{"compound": "ScIn2GaO6", "space_group": "R3, rhombohedral", "method": "PBE", "bulk modulus [GPa]": 162}
{"compound": "ordered Si0.5Sn0.5", "space_group": "F-43m, cubic", "method": "CHGNet 0.3.0 (machine-learned potential)", "bulk modulus [GPa]": 77}
{"compound": "PbSi2C3", "space_group": "P3m1, trigonal", "method": "PW91", "bulk modulus [GPa]": 148}
{"compound": "Sc2Y3AlN6", "space_group": "P2/m", "method": "SevenNet-l3i5 (machine-learned potential)", "bulk modulus [GPa]": 169}
{"compound": "MgCr2O4", "space_group": "Fd-3m", "system": "at 5 GPa", "method": "PBE", "bulk modulus [GPa]": 195, "experimental value": "MgCr2O4 (normal spinel, Fd-3m) at ambient pressure: bulk modulus = 182.5 GPa (literature compression study)"}
{"compound": "ScAlTa2O8", "space_group": "Imm2, orthorhombic", "method": "SevenNet-0 (machine-learned potential)", "bulk modulus [GPa]": 197}
{"compound": "ordered In0.5Al0.5P0.25Sb0.25As0.5", "space_group": "C2, monoclinic", "method": "PET-OMAD-S (machine-learned potential)", "bulk modulus [GPa]": 59}
{"compound": "CsCl-type ruthenium monosilicide", "space_group": "Pm-3m, cubic", "method": "MACE-MPA-0 (machine-learned potential)", "bulk modulus [GPa]": 308}
{"compound": "cubic columbium carbide", "method": "LDA", "bulk modulus [GPa]": 337, "experimental value": "bulk modulus = 296 GPa"}
{"compound": "Ga2AlSbAs2", "space_group": "Pm", "method": "MACE-MPA-0 (machine-learned potential)", "bulk modulus [GPa]": 58}
{"compound": "PdPtSi", "space_group": "P-62m, hexagonal", "method": "PET-OMat-S (machine-learned potential)", "bulk modulus [GPa]": 189}
{"compound": "magnesium tin nitride", "space_group": "P3m1, trigonal", "method": "PBE", "bulk modulus [GPa]": 114}
{"compound": "Ni3SO6", "space_group": "R3, rhombohedral", "method": "PET-OMat-S (machine-learned potential)", "bulk modulus [GPa]": 157}
{"compound": "CsKH6HfO6", "space_group": "R3, rhombohedral", "method": "SevenNet-0 (machine-learned potential)", "bulk modulus [GPa]": 29}
{"compound": "Hg4SSeTe2", "space_group": "P2/m", "method": "MACE-MPA-0 (machine-learned potential)", "bulk modulus [GPa]": 52}
{"compound": "PtIrSi", "space_group": "F-43m, cubic", "method": "PET-OMat-S (machine-learned potential)", "bulk modulus [GPa]": 224}
{"compound": "BaCu2Se2", "space_group": "I4/mmm, tetragonal", "method": "LDA", "bulk modulus [GPa]": 74}
{"compound": "GaVCSi", "space_group": "P3m1, trigonal", "method": "PET-OMat-S (machine-learned potential)", "bulk modulus [GPa]": 105}
{"compound": "Cd3SnTe4", "space_group": "P4/mmm", "method": "PBE", "bulk modulus [GPa]": 45}
{"compound": "CuAu-ordered Ga0.5Al0.5As", "method": "PBE", "bulk modulus [GPa]": 64}
{"compound": "Ga4Al2P5As", "space_group": "Pmm2, orthorhombic", "method": "PBEsol", "bulk modulus [GPa]": 83}
{"compound": "Pt", "space_group": "Fm-3m", "method": "LAK", "bulk modulus [GPa]": 208, "experimental value": "bulk modulus = 278.3 GPa (298 K, isothermal)"}
{"compound": "CsBa2Br5", "space_group": "I4/mcm, tetragonal", "method": "PET-OMAD-S (machine-learned potential)", "bulk modulus [GPa]": 13}
{"compound": "InS", "space_group": "P63/mmc", "method": "PBE+D3(BJ)", "bulk modulus [GPa]": 31}
{"compound": "Zr3S2Se4", "space_group": "C2/m, monoclinic", "method": "MACE-MPA-0+D3(BJ) (machine-learned potential)", "bulk modulus [GPa]": 37}
{"compound": "ThRh", "space_group": "Cmcm, orthorhombic", "method": "r²SCAN", "bulk modulus [GPa]": 119}
{"compound": "manganous sulfide", "space_group": "Cmc21, orthorhombic", "method": "PBEsol", "bulk modulus [GPa]": 56, "experimental value": "MnS (alabandite, Fm-3m): bulk modulus = 81 GPa (isothermal, static compression)"}
{"compound": "HfSi3C4", "space_group": "P3m1, trigonal", "system": "on the lattice of TiSi3C4", "method": "SevenNet-0 (machine-learned potential)", "bulk modulus [GPa]": 273}
{"compound": "Hf3NbO8", "space_group": "Cmmm, orthorhombic", "method": "MACE-MPA-0 (machine-learned potential)", "bulk modulus [GPa]": 266}
{"compound": "ordered CaCl0.4Br1.6", "space_group": "P4/n, tetragonal", "system": "on the lattice of Sr5Cl2Br8", "method": "PET-OMAD-S (machine-learned potential)", "bulk modulus [GPa]": 17}
{"compound": "ordered GaSe0.25S0.75", "space_group": "P-6m2, hexagonal", "method": "PET-OMat-S+D3(BJ) (machine-learned potential)", "bulk modulus [GPa]": 35}
{"compound": "NaAlTe2", "space_group": "P3m1, trigonal", "method": "SevenNet-0 (machine-learned potential)", "bulk modulus [GPa]": 18}